DFT results

NaCl-type caesium fluoride, -1% (001) biaxial strain; PET-OMAD-S (machine-learned potential); atomic volume: 25.9 A^3/atom; vs lab value: unstrained CsF (Fm-3m): volume 27.11 Å³/atom (diffraction)
cubic YCu (Pm-3m, #221); PBEsol (remark: without LO-TO splitting); maximum zone-center phonon frequency (no LO-TO splitting): 147 1/cm
zinc-blende AlAs (F-43m), at 4 GPa; GW (G0W0 from PBE); calculated band gap: 1.96 eV; vs lab value: AlAs (F-43m) at ambient pressure: band gap 2.17 eV (indirect, approximate)
trigonal ordered Ge<sub>0.25</sub>Si<sub>0.75</sub> (P3m1, #156), -2% (0001) biaxial strain; Tersoff (force field); E<sub>strained</sub> − E<sub>unstrained</sub>: 11.01 meV atom⁻¹; average of the two in-plane principal stresses (tension taken as positive): -4.372 GPa
platinum; PBEsol; electron-phonon resistivity at 300 K: 8.3 μΩ·cm; vs lab value: resistivity 9.83 μΩ cm (annealed)
NbGa3 (I4/mmm), on the lattice of NbAl3; PBEsol; electron-phonon resistivity at 300 K: 24.7 μΩ·cm
rock-salt PbSe (Fm-3m); PBEsol; atomic volume: 28.4 A^3/atom; vs lab value: volume 28.45 Å³/atom (120 K, diffraction)
cadmium(II) telluride, -1.5% (001) biaxial strain; r2SCAN; E<sub>strained</sub> − E<sub>unstrained</sub>: 2.231 meV atom⁻¹; average of the two in-plane principal stresses (tension taken as positive): -0.621 GPa
β-sodium azide, +3% uniaxial strain parallel to [0001]; r2SCAN; atomic volume: 14.3 A^3/atom
SnHfO4 (Cmmm); PBE; calculated band gap: 2.39 eV
ZnSe (P63/mmc); PBEsol; density ρ: 6.466 g/cm3; mean nearest-neighbour distance: 2.647 Å; lattice constant a: 3.754 Å; c lattice constant: 6.075 Å; shortest interatomic distance involving Zn: 2.647 Å; vs lab value: ZnSe (zincblende, F-43m): density 5.262 g/cm³
hexagonal LaCu<sub>2</sub> (P6/mmm, #191); PBEsol; atomic volume: 19.8 A^3/atom; vs lab value: volume 20.76 Å³/atom (diffraction)